Simulation summary

Nb3Zr2C2N3 (No. 160) by AM05 -> theoretical band gap 0.00 eV
beta-silicon carbide by PBE0+D3(BJ)-ATM -> theoretical band gap 2.95 eV [observed: band gap = 2.3 eV (β, sphalerite, 298 K)]
ordered Mo0.25W0.75S2 (No. 160), (0001) plane strained biaxially by -2.25%, remaining dimensions unchanged by hybrid DFT (HSE06) -> theoretical band gap 1.45 eV [observed: Mo0.25W0.75S2 (R3m): band gap = 2.27 eV (nanostructure, 1 layer, 295 K, scanning tunnelling spectroscopy)]
In3Ga2AlP6 (Cm), on the lattice of In3Ga2AlAs6 by HSEsol -> theoretical band gap 0.87 eV
Ni2PAs (C2/m), at 6 GPa by DFT (PBE) -> theoretical band gap 0.00 eV
SnSi11 (No. 146), biaxially strained by +3% in the (0001) plane by hybrid DFT (HSE06) -> theoretical band gap 0.83 eV
marcasite-type FeSe2 (Pnnm) by HSE03 -> theoretical band gap 1.45 eV [observed: band gap = 0.9 eV]
1T-HfSe2 (P-3m1), +0.75% shear strain between [11-20] and [0001] by GW (G₀W₀@PBE) -> theoretical band gap 0.92 eV [observed: HfSe2 (P-3m1): band gap = 1.13 eV (n-type)]
MoLiCsS4 (No. 216) by HSEsol -> theoretical band gap 2.31 eV
Hf2CN (No. 6), shear strain of +3.6% between the [001] and [100] directions by optB88-vdW -> theoretical band gap 0.00 eV
PbAg2AsI (No. 156), biaxially strained by +0.75% in the (0001) plane by PBE+D3 -> theoretical band gap 0.43 eV
ordered AlP0.5Sb0.5 (No. 156), uniaxial strain ∥ [11-20]: -1.5%, transverse dimensions constant by HSE06@PBE -> theoretical band gap 0.91 eV
Rb2TaNbO6 (P4/mmm), on the lattice of K2TaNbO6 by WC -> theoretical band gap 1.59 eV
alpha-gallium oxide (No. 167), biaxially strained by +2.4% in the (0001) plane by HSE06@PBE -> theoretical band gap 4.00 eV [observed: unstrained Ga2O3 (α, corundum, R-3c): band gap = 5.1 eV]
AgIrW2 (No. 25) by optB86b-vdW -> theoretical band gap 0.00 eV
nitratine (sodium nitrate) (No. 167) by HSE06@PBE -> theoretical band gap 5.20 eV
MgHg2ZnSe4 (Pmm2) by DFT (PBEsol) (remark: doubtful: the gap is so narrow that the bands may be crossed or inverted) -> theoretical band gap 0.10 eV
GeBrI, ultrathin sheet by HSE06@PBE -> theoretical band gap 3.06 eV
Al2YLaO6 (No. 121), uniaxial strain ∥ [100]: +1.6%, transverse dimensions constant by hybrid DFT (HSE06) -> theoretical band gap 5.21 eV
Al2InN3 (No. 156), in the GaAl2N3 lattice by GW (G₀W₀@PBE) -> theoretical band gap 2.69 eV
Ta2O5 (tantalum pentoxide) (No. 139), under an applied pressure of 5 GPa by HSE06@PBE -> theoretical band gap 3.56 eV [observed: Ta2O5 (Amm2) at ambient pressure: band gap = 4.0 eV (powder, diffuse reflectance)]
ordered AlP0.5As0.5 (No. 156), under an applied pressure of 0.5 GPa by HSE06@PBE -> theoretical band gap 2.31 eV
TiSi (titanium monosilicide) (No. 225) by RPBE -> theoretical band gap 0.00 eV [observed: TiSi (Pnma): band gap = 0 eV (metallic, no gap)]
α-cristobalite germanium dioxide, biaxially strained by +0.8% in the (110) plane by HSE06@PBE -> theoretical band gap 5.30 eV [observed: unstrained GeO2 (amorphous): optical gap = 5.63 eV]
Rb3Ge3Br2ClI6 (No. 8), biaxially strained by +1.5% in the (001) plane by HSE06@PBE -> theoretical band gap 0.93 eV
paraelectric LiNbO3 (R-3c), -3% biaxial strain in the (11-20) plane, other dimensions held by HSE06@PBE -> theoretical band gap 4.53 eV [observed: unstrained LiNbO3 (trigonal, R3c): band gap = 4.2 eV (single crystal)]
TaHfSe4, ultrathin sheet, biaxial strain ε_∥ = +2% by WC -> theoretical band gap 0.00 eV
Cs2ZnBr4 (cesium tetrabromozincate) (No. 62), uniaxially strained by +1% along [010] by DFT (PBEsol) -> theoretical band gap 3.99 eV
SnSi7 (P-4m2) by HSE06@PBE -> theoretical band gap 0.81 eV
CdSc4As4S (No. 160) by DFT (LDA) -> theoretical band gap 1.32 eV
Sn3HfO8 (No. 115) by HSE06@PBE -> theoretical band gap 2.51 eV
RuZrSr2O6 (No. 87), biaxially strained by -2% in the (001) plane by DFT (LDA) -> theoretical band gap 0.00 eV